Computed values

Crystal & Space group & Case & Method & Remark & Result & expt. \\
\hline
HgZn3S4 & Cm & - & rMS-RPBEl & - & calculated energy band gap 1.42 eV & - \\
MgMoO4 & Cmcm & - & HSE06 & - & calculated lowest direct band-gap energy E_dir 5.494 eV & MgMoO4 (C2/m): optical gap = 4.97 eV (the energy at which the edge's Urbach tails converge, from 100 to 500 K, by optical absorption, on a single crystal) \\
VAg₃Cu₂ & P4/mmm, no. 123 & - & PET-MAD-S 1.6 (machine-learned potential) & not the ground state & bulk modulus B_0 123 GPa & - \\
Ag₂VPO₆ & C2/m, no. 12 & +2% biaxial strain in the (010) plane, other dimensions held & PBEsol & without LO-TO splitting & maximum zone-center phonon frequency (no LO-TO splitting) 1017 cm-1 & - \\
HfTi₄S₁₀ & C2/m, no. 12 & +0.8% biaxial strain in the (001) plane & r2SCAN+rVV10 & - & lowest optical-branch frequency at the BZ center (negative for an imaginary mode) 32.48 cm-1 & - \\
ZnP₂ (zinc diphosphide) & P3̄m1, no. 164 & - & HSE06 & - & calculated energy band gap 0.00 eV & ZnP2 (P41212): band gap = 2.21 eV (optical spectra) \\
MgMoN₂ & P6₃/mmc, no. 194 & +1.6% biaxial strain in the (11-20) plane & r2SCAN & - & V/N 9.9 Å³/atom & unstrained MgMoN2 (P63/mmc): volume = 9.68 Å³/atom (298 K, diffraction) \\
TaV₂Ga & P4/mmm, no. 123 & - & WC & - & V/N 14.7 Å³/atom & - \\
Hf₅Co & P4/mmm, no. 123 & - & HSE06 & - & calculated energy band gap 0.00 eV & - \\
B2 CoGa & Pm3̄m, no. 221 & - & PBEsol & - & density of electronic states g(E) within roughly 0.2 eV on either side of the Fermi level 0.706 states/eV per atom; mean magnitude of the group velocity on the Fermi surface 2.662 10⁵ m/s & - \\
HfZrCu & P4/mmm & on the lattice of HfTiCu & r2SCAN & - & density of electronic states g(E) within roughly 0.2 eV on either side of the Fermi level 0.465 states/eV per atom; intraband plasma frequency ω_p (isotropic average) 3.864 eV; ħω_p,ab 4.081 eV; unscreened plasma frequency along c 3.388 eV; ρ_0λ averaged over transport directions 16.73 10⁻¹⁶ Ω m²; basal-plane ρλ 14.39 10⁻¹⁶ Ω m² & - \\
PdNO₂F₆ & Cmmm, no. 65 & at 1.5 GPa & r2SCAN & - & calculated energy band gap 0.00 eV & - \\
In4Al3P7 & R3m & - & PBEsol & without LO-TO splitting & maximum zone-center phonon frequency (no LO-TO splitting) 454 cm-1 & - \\
Ca₃Zn₂Ga & P4/mmm, no. 123 & -0.5% biaxial strain in the (100) plane & LDA & - & calculated energy band gap 0.00 eV & - \\
B₂PSb & Pmc2₁, no. 26 & - & r2SCAN & - & calculated lowest direct band-gap energy E_dir 0.681 eV & - \\
ZrTa₃Si₄Te₄ & I4mm, no. 107 & - & SevenNet-l3i5 (machine-learned potential) & doubtful: it includes the strain energy of another functional's geometry & E_form -0.52 eV atom⁻¹ & - \\